Calculated properties

* cristobalite-like germanium(IV) selenide in I-42d, #122, wavelength: 980, thickness: 1500, diameter: 30, bias: 3, gap: HSE06, bands: hse06: a photodiode's simulation (drift-diffusion, with HSE06's gap and carriers and r2SCAN+rVV10's spectrum) (remark: for evenly absorbed light, since the calculation absorbs none) photodiode bandwidth 3.74 GHz, saturation current density 826.2 A/cm²
* Al2GeSe in Pna2_1, #33: HSE06 theoretical least direct gap 2.15 eV
* Sr3Ge2As4 in P21/c: r2SCAN+rVV10 volume 27.1 Å³/atom [experimental value: volume 27.21 Å³/atom (diffraction)]
* ordered HgSn0.5Si0.5P2 in I-4, #82, temperature: 300, mass of: Hg, mass: 24.3: Boltzmann equation in r2SCAN, with Hg's mass set to 24.3 share of the lattice thermal conductivity that is tunnelling between modes at 300 K by the Boltzmann equation in r2SCAN, with one element's mass changed 2.34 %, share of the heat-carrying phonons' scattering that is by four-phonon collisions at 300 K by the Boltzmann equation in r2SCAN, with one element's mass changed 13.5 %, free path beyond which half of the heat is carried at 300 K by the Boltzmann equation in r2SCAN, with one element's mass changed 139.6 nm, lattice thermal conductivity along a at 300 K by the Boltzmann equation in r2SCAN, with one element's mass changed 7.32 W/(m K), lattice thermal conductivity along b at 300 K by the Boltzmann equation in r2SCAN, with one element's mass changed 7.32 W/(m K), lattice thermal conductivity along c at 300 K by the Boltzmann equation in r2SCAN, with one element's mass changed 6.90 W/(m K)
* Sc2SiSe in Cmcm, #63: HSE06 theoretical band gap 0.00 eV
* K2Cd(CO3)2 in R-3m, #166: r2SCAN density 3.53 g/cm³, energy above competing phases 0 meV/atom, cohesive energy 4.92 eV/atom
* Li6Au2Zn in R-3m, #166: r2SCAN density 6.21 g/cm³, cohesive energy 2.33 eV/atom, states at Fermi level 0.36 per eV per atom
* Ag2Cu2O3 in I41/amd, (100) surface: r2SCAN surface energy 0.96 J/m2
* Ba3P4 in Fdd2, #43: HSE06 theoretical least direct gap 1.09 eV
* SrNb6O16 in Amm2: r2SCANh (remark: without LO-TO splitting) highest zone-center phonon 892 cm-1
* CsLa2CuSe4 in Cmcm, #63: HSE06 theoretical band gap 1.88 eV
* Y5CSe4 in R-3m, #166: r2SCAN, from the optical spectrum plasma energy of the free electrons 4.27 eV
* Ca6Al2O in C2/m, #12: r2SCAN volume 26.7 Å³/atom
* alpha-As2Te3 in C2/m, (100) surface: r2SCAN+rVV10 ionization potential 4.88 eV
* CrRu3 in P63/mmc: r2SCAN theoretical band gap 0.00 eV
* Ta7S12 in C2/m, #12: r2SCAN+rVV10 (remark: the magnetic order is undecided) magnetic moment 0.00 μB/atom
* Fe3Co7 in P4/mmm: r2SCAN+rVV10 magnetic moment 2.18 μB/atom
* Y2NiAu in Amm2, #38: r2SCAN formation energy -0.64 eV/atom
* MgCd3Se4 in P-43m: strained cells' levels (r2SCAN, without spin-orbit coupling) holes' deformation potential 1.1 eV
* Ag3Ga3SiS8 in P-4, #81: r2SCAN lattice thermal conductivity in its best direction at 300 K by the Boltzmann equation in r2SCAN 1.13 W/(m K)
* hcp magnesium metal in P6_3/mmc, #194, (10-10) surface: r2SCAN surface energy 0.70 J/m2 [experimental value: Mg (P63/mmc): mean surface energy 0.79 J/m²]
* Y4Zr3O12 in P-1, temperature: 300, grain: 20, mass of: Y, mass: 45.0: Boltzmann equation in r2SCAN, with Y's mass set to 45 mean lattice thermal conductivity at 300 K by the Boltzmann equation in r2SCAN, with one element's mass changed 6.38 W/(m K), lattice thermal conductivity in its best direction at 300 K by the Boltzmann equation in r2SCAN, with one element's mass changed 7.65 W/(m K), lattice thermal conductivity in its worst direction at 300 K by the Boltzmann equation in r2SCAN, with one element's mass changed 5.41 W/(m K), ratio of the best direction's lattice thermal conductivity to the worst's at 300 K by the Boltzmann equation in r2SCAN, with one element's mass changed 1.41, mean lattice thermal conductivity with one isotope of each element at 300 K by the Boltzmann equation in r2SCAN, with one element's mass changed 6.42 W/(m K), mean width of the phonons, as a share of their frequency, at 300 K by the Boltzmann equation in r2SCAN, with one element's mass changed 1.86 %
* Li2BeSiS4 in Pc: r2SCAN+rVV10 theoretical Kane energy of the transition across the least direct gap 0.00 eV
* Sm3Mg4Ge4 in Immm, #71, NM calculation: r2SCAN formation energy -0.64 eV/atom